Formula & Symmetry & System & measured & Method & Remark & Result \\
\hline
Ag4CuNiSb2 & Pmm2 & - & - & PW91 & doubtful: it includes the strain energy of another functional's geometry & formation energy 0.09 eV/atom \\
PbSi5Ge6 & P3m1 & - & - & DFT (PBE) & - & density of states within about 0.4 eV of the Fermi level 0.140 states/eV per atom \\
PrMnO2S & P4/mmm & - & - & PET-OMat-S (machine-learned potential) & without LO-TO splitting & highest zone-center phonon 491 cm-1 \\
AuGaF4 & Cmmm & - & - & PBE+D3(BJ) & doubtful: the gap is so narrow that the bands may be inverted & electron effective mass 0.61 m_e \\
alpha-BiFeO3 & - & -1.5% biaxial strain in the (0001) plane & unstrained BiFeO3 (rhombohedrally distorted perovskite, R3c): ordered moment 4.11 μB (single crystal, for Fe) & PBE+U & - & largest spin moment on one atom 4.053 μB \\
Ba2TiSnO6 & Fm-3m & - & - & WC & - & formation energy -2.84 eV/atom \\
Sn4Ge3Si3 & Imm2 & - & - & DFT (PBE) & - & lattice constant a 4.242 Å; lattice constant b 4.269 Å; lattice constant c 30.32 Å; density 4.699 g/cm³; mean distance to the nearest neighbour 2.567 Å; shortest distance from Si to its first shell of neighbours 2.497 Å \\
Pb3Si4C5Ge2 & Cm & - & - & DFT (PBEsol) & - & volume 16.7 Å³/atom \\
Cs2TlNiF6 & Fm-3m & at 5 GPa & - & RPBE & - & volume 17.7 Å³/atom \\
Ti2VWSi8 & C222 & -2% biaxial strain in the (001) plane & - & r2SCAN meta-GGA & - & volume 13.0 Å³/atom \\
GeSi5N8 & Pm & - & - & HSE03 & - & computed band gap 5.20 eV \\
Ti3VO8 & C222 & - & - & DFT (PBEsol) & - & volume 11.2 Å³/atom \\
AuCu5Sn6 & C2/m & +3% biaxial strain in the (010) plane & - & PET-OMat-S (machine-learned potential) & - & energy relative to the unstrained cell 9.622 meV/atom; mean in-plane stress, positive in tension 2.049 GPa \\
NbTiIr4 & F-43m & - & - & DFT (PBE) & doubtful: it includes the strain energy of another functional's geometry & formation energy -0.28 eV/atom \\
CaMg5SnGeO2 & Amm2 & - & - & DFT (PBEsol) & without LO-TO splitting & highest zone-center phonon 417 cm-1 \\
TiTaNb2Co8 & R3m & +1.5% biaxial strain in the (0001) plane & - & r2SCAN meta-GGA & - & volume 12.5 Å³/atom \\
InAlSb2 & R3m & +1.5% biaxial strain in the (0001) plane & - & DFT (PBE) & - & hole mass (harmonic mean over directions) 0.068 m_e \\
MnNbP2 & P-3m1 & - & - & MACE-MPA-0 (machine-learned potential) & - & bulk modulus 148 GPa \\
Sr2PtO2S2 & Imm2 & +0.5% uniaxial strain along [001] & - & DFT (PBE) & - & longest distance from O to its first shell of neighbours 2.103 Å; mean transverse strain -0.105 % \\
CoNiGe2 & Pmc21 & +3.38% shear strain between [100] and [010] & - & DFT (PBE) & - & mean distance to the nearest neighbour 2.344 Å; shortest distance from Co to its first shell of neighbours 2.340 Å; longest distance from Co to its first shell of neighbours 2.951 Å \\
YGa2InN4 & P2/m & - & - & DFT (PBE) & - & volume 12.1 Å³/atom \\
PdSe & P42/m & - & PdSe (P42/mbc): volume 19.50 Å³/atom (153 K, diffraction) & PET-OMAD-S (machine-learned potential) & - & volume 19.5 Å³/atom \\
alpha-quartz SiO2 & P3121 & -3% biaxial strain in the (0001) plane, other dimensions held & - & non-SCC DFTB (tight binding) & - & energy relative to the unstrained cell 5.691 meV/atom; mean in-plane stress, positive in tension -2.648 GPa \\
Ag3Cu3SnSb & Pmm2 & - & - & DFT (PBE) & - & density of states within about 0.2 eV of the Fermi level 0.208 states/eV per atom \\